DFT results

| Compound | Symmetry | Case | Functional | Remark | Result | expt. |
|---|---|---|---|---|---|---|
| GaPb3 | P63/mmc, #194 | - | SCAN | - | electronic DOS in a window of about ±0.2 eV centered on the Fermi energy 0.525 states/eV per atom | - |
| NiAs-type titanium monotelluride | - | - | r2SCAN | - | electronic DOS in a window of about ±0.2 eV centered on the Fermi energy 0.589 states/eV per atom | - |
| Ge3Si5 | Amm2 | - | LDA | without LO-TO splitting | highest Γ-point phonon frequency 489 cm-1 | - |
| Mg2STe | P4/mmm | - | r2SCAN | - | mass density 3.903 g/cm3; average nearest-neighbor distance 2.793 Å; cell parameter a 3.983 Å; c lattice constant 5.586 Å; mean distance d_avg of the 6 nearest atoms from the Mg site 2.808 Å | - |
| GeNi4Si3 | P21, #4 | - | r2SCAN | - | electronic DOS in a window of about ±0.4 eV centered on the Fermi energy 0.280 states/eV per atom | - |
| Al2As2GaP | P3m1, #156 | uniaxial [0001] strain of +1.5% | PBE | doubtful | static dielectric constant κ 12.6 | - |
| HfTaW | Imma, #74 | - | SevenNet-0 (machine-learned potential) | - | V/N 19.3 Å³/atom | - |
| NbSe8W3 | P-6m2, #187 | +1% isotropic strain within the (0001) plane | rVV10 | - | lowest zone-centre optic mode frequency (negative when imaginary) 13.71 cm-1 | - |
| HfS2Se2Sn | P3m1, #156 | (0001) plane strained biaxially by +3%, remaining dimensions unchanged | r²SCAN+rVV10 | - | elastic strain energy 20.43 meV/atom; direction-averaged in-plane stress σ_ip (positive for tension) 4.314 GPa | - |
| zirconium germanate | I-4m2, #119 | - | rigid-ion Morse (force field) | doubtful: it relaxed to a cell whose proportions differ from the given one's by over 8% | V/N 12.3 Å³/atom | ZrGeO4 (I41/a): volume = 10.41 Å³/atom (diffraction) |
| GeO4Sn | Pmn21, #31 | +2% isotropic strain within the (010) plane | PBE | - | electron band mass 0.16 m0 | - |
| AlFHfN2 | P-6m2, #187 | - | PBE | - | mass density 7.179 g/cm3; average nearest-neighbor distance 1.941 Å; cell parameter a 3.324 Å; c lattice constant 6.102 Å; mean distance d_avg of the 5 nearest atoms from the Al site 1.887 Å | - |
| AlGa3Sb4 | P3m1, #156 | - | r2SCAN | - | V/N 29.0 Å³/atom | - |
| strontium chromium rhenium oxide | Fm-3m, #225 | - | vdW-DF-C09 | doubtful | electronic DOS in a window of about ±0.2 eV centered on the Fermi energy 0.510 states/eV per atom | - |
| Fe2Co2N | P4/mmm | - | MACE-MPA-0 (machine-learned potential) | - | lowest zone-centre optic mode frequency (negative when imaginary) 94.14 cm-1 | - |
| GeSiSn2 | R3m, #160 | - | PET-OMAD-S (machine-learned potential) | - | V/N 27.6 Å³/atom | - |
| cesium | Im-3m, #229 | uniaxial [001] strain of -2.4% | PET-OMAD-S (machine-learned potential) | - | elastic strain energy -0.626 meV/atom; uniaxial stress (+ tensile, − compressive) 0.066 GPa | - |
| Co3MnNi3Pt | P-4m2, #115 | - | MACE-MPA-0 (machine-learned potential) | - | G_Hill 101.5 GPa; Hill-averaged Young's modulus 257.4 GPa; elastic stiffness coefficient c11 271.7 GPa; elastic stiffness coefficient c12 138.1 GPa; elastic stiffness coefficient c13 141.4 GPa; elastic stiffness coefficient c33 276.3 GPa | - |
| wurtzite CdTe | P63mc | - | PBEsol | - | V/N 33.9 Å³/atom | CdTe (F-43m): volume = 34.01 Å³/atom (diffraction) |
| CoRuSi4 | P4/mmm, #123 | - | PET-OMat-S (machine-learned potential) | - | lowest zone-centre optic mode frequency (negative when imaginary) 144.9 cm-1 | - |
| hexagonal close-packed rhodium | - | - | LDA | - | theoretical band gap 0.00 eV | Rh (Fm-3m): band gap = 0 eV (a metal, no gap) |
| CuPt-ordered InAlP2 | R3m | - | PBEsol | - | mass density 3.708 g/cm3; average nearest-neighbor distance 2.408 Å; cell parameter a 4.010 Å; c lattice constant 19.66 Å; mean distance d_avg of the 4 nearest atoms from the P site 2.458 Å | - |
| Ba3HfO9Ti2 | P4/mmm, #123 | at a pressure of 15 GPa | PBEsol | doubtful | hole effective mass (harmonic mean over directions) 1.121 m0 | - |
| NiAs-type PtSb | - | relaxed from P63/mmc | PET-MAD-S 1.6 (machine-learned potential) | - | formation energy per atom -0.43 eV/atom | formation enthalpy = -105 kJ/mol (298.15 K, direct synthesis calorimetry) |